First-principles data

With HSE06, with r2SCAN's spin-orbit correction, we obtain for InGa3Se4 (P63mc) a calculated energy gap of the photodiode's absorbing layer of 1.53 eV.
Calculations on Al₂Ti₅N₃ (#166) with DFT (r2SCAN) yield a mass per unit volume of 4.52 g/cm3, an E_hull (compound itself excluded from the hull) of 9 meV/atom, an atomisation energy per atom of 5.91 eV/atom and an electronic density of states at the Fermi level N(EF) of 0.53 per eV per atom.
Calculations on La2CuIn8 (P4/mmm) with DFT (r2SCAN) yield a magnetization M of 0.00 Bohr magnetons per atom.
Measurements on MgSiN2 (Pna21) find a smallest direct gap of 6.35 eV (film, optical transmittance). Calculations on orthorhombic magnesium silicon nitride with hybrid DFT (HSE06) yield a calculated smallest direct gap of 5.98 eV.
With DFT (r2SCAN), we obtain for Pt3GaB (Cmcm) a mass per unit volume of 15.93 g/cm3, an E_hull (compound itself excluded from the hull) of 74 meV/atom, an atomisation energy per atom of 5.59 eV/atom and an electronic density of states at the Fermi level N(EF) of 0.14 per eV per atom.
With DFT (r2SCAN), we obtain for Ni₃AlO₆ (#164) a mass per unit volume of 5.07 g/cm3, an atomisation energy per atom of 5.04 eV/atom and an electronic density of states at the Fermi level N(EF) of 0.19 per eV per atom.
With DFT (r2SCAN), we obtain for a (130)-oriented Ti₃PtN surface (#63) a surface energy σ of 1.94 J m⁻².
Calculations on LaMg₂Bi₂ (#164) with optB86b-vdW yield a magnetization M of 0.00 Bohr magnetons per atom.